DFT results

| Formula | Symmetry | System | Theory | Remark | Result | measured |
|---|---|---|---|---|---|---|
| AlInO$_{3}$ | R3c | -1.6% (0001) biaxial strain | AM05 | - | theoretical smallest direct gap 2.557 eV | - |
| Sc$_{3}$TaO$_{7}$ | C222$_{1}$ | -0.8% (010) biaxial strain | mBJ | - | electron effective mass 2.16 electron masses | - |
| LaRhGe$_{3}$ | I4mm | +1.5% (110) biaxial strain | r²SCAN | - | volume 20.2 Å³ per atom | - |
| Si$_{3}$C | P3m1 | - | r²SCAN+rVV10 | - | formation energy 0.28 eV per atom | - |
| Cs2SiCl2F4 | I4/mmm | +1% biaxial strain in the (110) plane | vdW-DF-C09 | - | theoretical smallest direct gap 5.410 eV | - |
| AgCl | F$\bar{4}$3m | - | GGA-PBEsol | - | Poisson's ratio (Hill average) 0.471; longitudinal speed of sound in a polycrystal 3.018 km/s; transverse speed of sound in a polycrystal 0.707 km/s; elastic Debye temperature 81.62 K | AgCl (Fm-3m): Poisson's ratio = 0.414 (isotropic average of measured elastic constants), Debye temperature = 180 K; AgCl (rock salt, Fm-3m): longitudinal speed of sound = 3.114 km/s (295 K, Hill average of single-crystal elastic constants, ultrasonic pulse), transverse speed of sound = 1.194 km/s (295 K, Hill average of single-crystal elastic constants, ultrasonic pulse) |
| TiMnGa$_{2}$ | Cmmm | - | GGA-PBE | - | density of states within about 0.2 eV of the Fermi level 0.636 states/eV per atom; spin polarisation near the Fermi level 4.17 %; largest spin moment on one atom 2.430 μB | - |
| InSb$_{3}$Se$_{4}$Te$_{2}$ | - | ultrathin sheet | GGA-PBE | - | theoretical smallest direct gap 0.933 eV | - |
| Pb$_{2}$TiSnO$_{6}$ | P4mm | (001) plane strained biaxially by +2%, remaining dimensions unchanged | MACE-MPA-0 (machine-learned potential) | - | energy relative to the unstrained cell 9.964 meV/atom; mean in-plane stress, positive in tension 5.548 GPa | - |
| ordered CdTe$_{0.75}$Se$_{0.25}$ | P$\bar{4}$3m | (111) plane strained biaxially by +1%, remaining dimensions unchanged | DFT-LDA | - | theoretical band gap 0.15 eV | - |
| Sr$_{2}$Hg$_{2}$CTe | P$\bar{6}$ | - | MACE-MPA-0 (machine-learned potential) | without LO-TO splitting | highest zone-center phonon 274 cm⁻¹ | - |
| Ti$_{4}$WC$_{5}$ | R$\bar{3}$m | - | SevenNet-0 (machine-learned potential) | - | volume 10.2 Å³ per atom | - |
| BaC$_{2}$ | P6/mmm | - | DFT-LDA | - | formation energy 1.24 eV per atom | BaC2 (I4/mmm): formation enthalpy = -18 kcal/mol (298 K) |
| MgCuSSe | Pmm2 | - | GGA-PBEsol | - | density of states within about 0.2 eV of the Fermi level 0.688 states/eV per atom; mean Fermi velocity 2.946 10⁵ m/s | - |
| PdNi$_{3}$ | P4/mmm | - | EAM (force field) | - | shear modulus (Hill average) 60.15 GPa; Young's modulus (Hill average) 159.8 GPa; elastic constant C11 259.3 GPa; elastic constant C12 81.28 GPa; elastic constant C13 133.0 GPa; elastic constant C33 185.0 GPa | - |
| ordered Hf$_{0.5}$Zr$_{0.5}$Se$_{2}$ | P2$_{1}$/m | - | vdW-DF-cx | - | volume 22.9 Å³ per atom | - |
| RbLuF$_{4}$ | R$\bar{3}$m | - | GGA-PBEsol | - | formation energy -3.73 eV per atom | - |
| TaVO$_{5}$ | Pm | P = 1.5 GPa | r²SCAN | - | volume 12.2 Å³ per atom | TaVO5 (Pnma) at ambient pressure: volume = 16.19 Å³/atom (diffraction) |
| LuOCl | P4/nmm | - | GGA-PBEsol | - | volume 15.6 Å³ per atom | - |
| WRuN2 | Cc | - | PET-OMat-S (machine-learned potential) | - | lowest optical phonon at the zone centre (negative if imaginary) 82.63 cm⁻¹ | - |
| ordered Mg$_{0.75}$Hg$_{0.25}$F$_{2}$ | Pmmm | - | SevenNet-l3i5+D3(BJ) (machine-learned potential) | - | lowest optical phonon at the zone centre (negative if imaginary) -60.87 cm⁻¹ | - |
| Ni$_{2}$SO$_{6}$ | P4$_{2}$/mnm | - | PBE+U | - | theoretical gap between filled and empty bands at the mesh's k-points, which can be wider than the band gap (0 if under 0.1 eV) 0.00 eV | - |
| BiSe | Fm$\bar{3}$m | - | r²SCAN+D3(BJ) | doubtful: it includes the strain energy of another functional's geometry | energy relative to the P-3m1 structure 202.7 meV/atom | - |
| CsRb3H2Br2 | I4/mmm | - | DFT-LDA | - | electron effective mass 0.49 electron masses | - |